| Formula | Symmetry | experimental value | Theory | Result |
|---|---|---|---|---|
| SrMg2ZnSi | I4mm, no. 107 | - | r2SCAN meta-GGA | average volume of strontium atoms by Bader partitioning 20.4 Å^3; average volume of magnesium atoms by Bader partitioning 8.8 Å^3; average volume of zinc atoms by Bader partitioning 37.0 Å^3; average volume of silicon atoms by Bader partitioning 40.6 Å^3 |
| LaNi3Ga | Imma, no. 74 | - | r2SCAN meta-GGA | mean atomic volume 16.8 Å3/atom |
| La2Pt6Sn | C2/m, no. 12 | - | r2SCAN meta-GGA | closest Pt–Sn contact distance 2.63 angstrom; closest La–Pt contact distance 3.02 angstrom |
| Ca2Cu2Au | C2/m, no. 12 | - | r2SCAN meta-GGA | mean Bader charge on calcium atoms 1.36 e; mean Bader charge on copper atoms -0.74 e; mean Bader charge on gold atoms -1.25 e |
| Sr2YMoO6 | C2/m | - | r²SCAN+U | effective mass of holes in the b direction 4.4 m₀; hole effective mass at 11° from the c axis 5.6 m₀; m* of holes at 11° from the normal to (100) 28 m₀ |
| AuTeCl7 | P-1, no. 2 | - | r²SCAN+rVV10 | elastic constant C11 27.7 GPa; elastic constant C12 8.0 GPa; elastic constant C13 7.9 GPa; elastic constant C22 16.3 GPa; elastic constant C23 7.9 GPa; elastic constant C33 12.8 GPa |
| Rb2PrSmSe4 | P2/m, no. 10 | - | r²SCAN+rVV10 | electron effective mass me* along the b direction 0.49 m₀; me* (4° from [100]) 0.50 m₀; electron effective mass me* at 4° from the (001) normal 0.74 m₀ |
| Sc2PdGa3 | Fmmm, no. 69 | - | r2SCAN meta-GGA | electronic density of states at the Fermi level N(EF) 0.57 per eV per atom |
| CaSi | P2_12_12_1, no. 19 | CaSi (Cmcm): formation enthalpy -99.21 kJ/mol (powder, 298 K, Knudsen effusion mass spectrometry and microbalance) | r2SCAN meta-GGA | ΔHf -0.53 eV atom⁻¹ |
| C16H22O14P4Pr2 | P-1, no. 2 | - | r²SCAN+rVV10 | praseodymium 5d occupation number per atom 1.1; mean energy of the filled praseodymium 5d states measured from the valence band edge -4.05 eV; hydrogen 1s occupation number per atom 0.6; mean energy of the filled hydrogen 1s states measured from the valence band edge -5.80 eV; carbon 2p occupation number per atom 3.0; mean energy of the filled carbon 2p states measured from the valence band edge -4.51 eV |
| Ni7UO2(BO4)2(BO3)2 | Pnnm | - | r²SCAN+U | effective mass of holes in the c direction 5.7 m₀; hole effective mass along the a axis 6.5 m₀ |
| GaSnO2F | P4mm | - | r2SCAN meta-GGA | mean Bader charge on gallium atoms 2.03 e; mean Bader charge on tin atoms 1.47 e; mean Bader charge on oxygen atoms -1.34 e; mean Bader charge on fluorine atoms -0.82 e |
| W5MoCr4 | P4/mmm, no. 123 | - | r2SCAN meta-GGA | volume scaling exponent of the magnetic moment 20.5; bulk modulus of elasticity 292 GPa |
| MnGaIO6 | P-31c, no. 163 | - | r2SCAN meta-GGA | closest I–O contact distance 1.89 angstrom; closest Ga–O contact distance 1.98 angstrom; closest Mn–O contact distance 2.21 angstrom |
| LiCuMg2O4 | C2/c, no. 15 | - | r2SCAN meta-GGA | calculated smallest direct gap 0.72 eV |
| LiCuTe | P4/nmm, no. 129 | - | r²SCAN shifted to the HSE06 gap | RI (long-wavelength limit) 2.91; optical permittivity ε_opt 8.45; 589 nm refractive index 3.29; long-wavelength Δn 0.012; 589 nm birefringence 0.044; optical absorption edge at 1 μm⁻¹ (direct transitions only) 2.36 eV |
| LaZnPO | P4/nmm | - | r2SCAN meta-GGA | lanthanum 5d occupation number per atom 1.4; mean energy of the filled lanthanum 5d states measured from the valence band edge -3.81 eV; lanthanum 4f occupation number per atom 0.2; mean energy of the filled lanthanum 4f states measured from the valence band edge -2.82 eV; zinc 3d occupation number per atom 10; mean energy of the filled zinc 3d states measured from the valence band edge -7.24 eV |
| MoGeAs | C2/m, no. 12 | - | r2SCAN meta-GGA | ΔHf -0.16 eV atom⁻¹ |
| MgIr4Ga3 | R-3m, no. 166 | - | r2SCAN meta-GGA | iridium 5d occupation number per atom 8.2; occupied Ir 5d band centre relative to EF -3.16 eV; gallium 4s occupation number per atom 1.1; occupied Ga 4s band centre relative to EF -8.28 eV; gallium 4p occupation number per atom 2.3; occupied Ga 4p band centre relative to EF -4.91 eV |
| La3Ni6Rh2Pt | R-3m, no. 166 | - | r2SCAN meta-GGA | resistivity × MFP, worst axis 24.3 ×10⁻¹⁶ Ω m²; spin polarization of the current 8 % |
| LaU2O7 | P21/m | - | HSE06 hybrid DFT | maximum absolute local magnetic moment on U (atomic-sphere integration) 0.86 μB |
| Ca2La2Pd3 | R-3m | - | r2SCAN meta-GGA | CIELAB lightness L* 76; a* 1; b* coordinate in CIELAB colour space 10; CIELAB chroma 10 |
| Ba4Al3Si5 | P-6m2 | - | r2SCAN meta-GGA | interband ε2 at 3 eV 12; interband ε2 at 5 eV 8.0 |
| BiMgCrO5 | P2_1/c, no. 14 | - | r²SCAN+U | ΔHf -2.01 eV atom⁻¹ |